1. LiZnP (space group #216): revPBE unit cell dimension a 5.800 Å; vs experiment: a = 5.751 Å (powder, X-ray diffraction)
2. MgAgAs-type ErPdSb: B3LYP unit cell dimension a 6.612 Å; vs experiment: a = 6.472 Å (single crystal, single-crystal X-ray diffraction)
3. rock-salt LaSe: r2SCAN unit cell dimension a 6.106 Å; vs experiment: a = 6.044 Å (diffraction)
4. SrCrO₄ (space group #14): SCAN unit cell dimension a 6.702 Å, b-axis length 7.355 Å, unit-cell parameter c 8.553 Å, lattice parameter β 126.59 degrees; vs experiment: a = 7.065, b = 7.376, c = 6.741 Å (monazite-type, P21/n setting, powder XRD, on the paper's own axes)
5. hausmannite (Mn₃O₄): optB88-vdW unit cell dimension a 5.752 Å, unit-cell parameter c 9.410 Å; vs experiment: a = 5.75, c = 9.42 Å (tetragonal)
6. spinel CdCr₂O₄: vdW-DF3-opt2 unit cell dimension a 8.605 Å; vs experiment: a = 8.59 Å (spinel)
7. K₂EuGeSe₅ (space group #14): r2SCAN0 unit cell dimension a 11.841 Å, b-axis length 10.010 Å, unit-cell parameter c 8.946 Å, lattice parameter β 91.33 degrees
8. trigonal Li₂ZrF₆: r2SCANh unit cell dimension a 4.939 Å, unit-cell parameter c 4.632 Å; vs experiment: a = 4.98, c = 4.66 Å
9. NiWO4 (space group P2/c): HSE06 unit cell dimension a 4.612 Å, b-axis length 5.673 Å, unit-cell parameter c 4.902 Å, lattice parameter β 90.00 degrees; vs experiment: a = 4.599, c = 4.907 Å (monoclinic wolframite, diffraction, on the paper's own axes)
10. K₂Au₂SnS₄ (space group #2): r2SCANh unit cell dimension a 7.372 Å, b-axis length 8.255 Å, unit-cell parameter c 9.208 Å, lattice angle α 72.11 degrees, lattice parameter β 82.44 degrees, lattice angle γ 68.62 degrees
11. Ni2HfGa (space group Fm-3m): r2SCAN-L unit cell dimension a 6.055 Å; vs experiment: a = 6.045 Å (diffraction)
12. LiMgVO4 (space group Cmcm): revPBE unit cell dimension a 5.747 Å, b-axis length 8.744 Å, unit-cell parameter c 6.358 Å; vs experiment: a = 5.628, b = 8.612, c = 6.238 Å (293 K, diffraction, on the paper's own axes)
13. SnGeS₃ (space group #14): vdW-DF-cx unit cell dimension a 7.164 Å, b-axis length 9.990 Å, unit-cell parameter c 6.862 Å, lattice parameter β 105.09 degrees; vs experiment: b = 10.22, c = 6.873 Å (on the paper's own axes)
14. NaAlGe (space group #129): HSE06+D3 unit cell dimension a 4.087 Å, unit-cell parameter c 7.158 Å; vs experiment: a = 4.163, c = 7.415 Å (anti-PbFCl type, single crystal, single-crystal XRD)
15. Tl₆SeI₄ (space group #128): vdW-DF2 unit cell dimension a 9.737 Å, unit-cell parameter c 10.197 Å; vs experiment: a = 9.18, c = 9.68 Å
16. alpha-FeP₄ (space group #14): BLYP unit cell dimension a 4.726 Å, b-axis length 13.987 Å, unit-cell parameter c 7.182 Å, lattice parameter β 101.61 degrees